First-principles data

| crystal | space group | system | theory | result | experiment |
|---|---|---|---|---|---|
| indium(III) nitride | F-43m | at 4.5 GPa | GFN1-xTB (tight binding) | average volume per atom 16.5 Å³ per atom | InN (P63mc) at ambient pressure: volume = 15.39 Å³/atom (diffraction) |
| ZnSn2MgO4 | P4mm | - | HSE06@PBE | theoretical electronic band gap 1.93 eV | - |
| PbLaFe2O6 | R32 | - | PET-OMat-S (machine-learned potential) | average volume per atom 12.4 Å³ per atom | - |
| CuAu-ordered GaInSb2 | - | +1.6% uniaxial strain along [100] | PBEsol | strain energy 1.484 meV per atom; stress along the uniaxial loading direction (positive for tension) 0.994 GPa | - |